(0001)-oriented α-quartz silica surface, 7.3 Å slab | HSE06@PBE | conduction band minimum below the vacuum level 4.3 eV [experiment: SiO2 (amorphous): electron affinity = 0.9 eV (300 K, approximate)]
(010)-oriented Zn2MgO3 surface (space group Imm2, No. 44), 19.6 Å slab | PBE | surface energy γ 0.9 J m-2
2H-silicon carbide, aluminum-for-silicon substitution, 1 of 18 replaced | PBE | substitutional energy 1.6 eV
HfO2 (space group P42/nmc) | PBE+rVV10L | calculated direct band gap 4.606 eV [experiment: HfO2 (monoclinic, P21/c): smallest direct gap = 5.61 eV (powder, 300 K, diffuse reflectance)]
SnSiGe2 (space group R3m), (11-20) surface, 8.4 Å film, hydrogen-capped | LAK (remark: doubtful: it includes the strain energy of another functional's geometry) | surface formation energy with respect to the bulk and H2 molecules 0.134 J m-2
ScInSi2O7 (space group C2), Sb substituting for Si, 1 in 6 | PBEsol | cell spin magnetic moment 0.995 μ_B | max. atomic spin moment ms 0.203 μ_B
ZnCd4MgSe6 (space group Pm, No. 6), neutral hydrogen interstitial, supercell of 24 atoms | LDA | calculated largest Eg near the Fermi energy 0.783 eV | calculated electronic gap between occupied and empty levels 0.000 eV
Zn2MgS3 (space group R3m, No. 160), gallium-for-zinc substitution (site 1 of 2), 1 of 8 replaced | PBEsol | lattice constant a 3.883 Å | c 28.45 Å | average distance from the impurity site to the 4 nearest atoms 2.444 Å | lattice volume change on a per-atom basis 1.989 %
AlInGa2Sb4 (space group Cm) | r²SCAN (remark: doubtful: it includes the strain energy of another functional's geometry) | enthalpy of formation -0.2 eV atom⁻¹
B2NP (space group R3m) | LDA (remark: doubtful: the gap is so narrow that the bands may be crossed or inverted) | calculated direct band gap 1.558 eV
Sc2AlN3 (space group C2/c), (010) surface, 4.6 Å film | PBEsol | surface energy γ 3.0 J m-2
Ga3TiN4 (space group Pm-3m, No. 221), neutral interstitial nitrogen, supercell of 32 atoms | PBE | displacement d_max of the most displaced host atom 0.661 Å
(100)-oriented antiferrodistortive strontium titanate surface, 5.6 Å slab | PBE | calculated direct band gap 3.051 eV [experiment: bulk SrTiO3 (I4/mcm): band gap = 3.2 eV (single crystal, 4.2 K, spectroscopic ellipsometry)]
molybdenum ditelluride (space group P21/m, No. 11), isolated sheet, number of layers: 3 | rev-vdW-DF2 | calculated E_gap 0.0 eV [experiment: MoTe2 (P21/m): band gap = 0.01 eV (film, 1 layer, Arrhenius fit of resistance near charge neutrality)]
Pd6ZnPb (space group P4/mmm), Al substituting for Pb, 1 in 4 | r²SCAN | lattice constant a 5.615 Å | c 3.935 Å | average distance from the impurity site to the 12 nearest atoms 2.745 Å | lattice volume change on a per-atom basis -1.934 %
(010)-oriented monoclinic zirconia surface, 7.9 Å slab | PBE | VBM depth below vacuum 3.7 eV